* Ga2Al2SiO8 (space group C2/m): MACE-MPA-0+D3(BJ) (machine-learned potential) volume 10.0 Å³/atom
* γ-gallium selenide: rVV10 calculated band gap 0.31 eV; vs measured: band gap = 2.01 eV (295 K, photoluminescence peak)
* Ni6AuCu2Sn3 (space group P-3m1): DFT-PBEsol density of states within about 0.4 eV of the Fermi level 0.538 states/eV per atom
* theta-alumina, (110) slab, 5.7 Å film: DFT-PBE surface energy 1.41 J/m2; vs measured: Al2O3 (phase not stated): mean surface energy = 0.905 J/m² (face)
* Sr3AlN3 (space group P63/m), (0001) slab, 8.0 Å film: DFT-PBEsol electron affinity 2.81 eV
* ZrTaN2 (space group P-3m1), (10-10) slab, 10.4 Å film: DFT-PBEsol calculated band gap 0.00 eV
* GaInPSb (space group R3m), (11-20) slab, 6.4 Å film: MACE-MPA-0 (machine-learned potential) surface energy 0.48 J/m2
* ZrTiO4 (space group Pnc2), neutral Ti vacancy, 24-atom cell: DFT-PBEsol net spin moment of the cell 4 μB, largest spin moment on one atom 0.541 μB
* WMo3S8 (space group Pmm2), neutral molybdenum monovacancy (V(Mo)) (site 1 of 3), 24-atom cell: r²SCAN+D3(BJ)-ATM (remark: doubtful: the moment doesn't fit the electron count, so bands are partly filled on this k-mesh) net spin moment of the cell 2.674 μB, largest spin moment on one atom 0.216 μB
* galena (PbS) (space group Fm-3m): DFT-HSE06 calculated band gap 0.95 eV; vs measured: band gap = 0.41 eV (bulk)
* MgZnSi2N4 (space group P21), substitutional oxygen impurity at the nitrogen site (O(N)) (site 2 of 4), 1 in 16: MACE-MPA-0 (machine-learned potential) substitution energy -1.98 eV
* Bi2SSe2 (space group R-3m), sheet, 1 layer: r²SCAN+rVV10 calculated band gap 1.27 eV
* ZrSnS4 (space group P2/m), sheet, 2 layers: PBE+D3(BJ) mean distance to the nearest neighbour 2.554 Å, height between the outermost atoms 8.747 Å, mean spacing of the layers 5.793 Å
* Al4P2AsSb (space group R3m), (11-20) slab, 6.1 Å film: DFT-HSE06 calculated smallest direct gap 0.735 eV
* B1 lead selenide, (110) slab, 13.2 Å film: DFT-HSE06 calculated smallest direct gap 1.491 eV; vs measured: bulk PbSe (rocksalt, Fm-3m): smallest direct gap = 0.29 eV (300 K, direct)
* Bi2Te3 (space group R-3m), sheet, 3 layers: PBE0@PBE calculated smallest direct gap 1.186 eV; vs measured: bulk Bi2Te3 (R-3m): smallest direct gap = 0.18 eV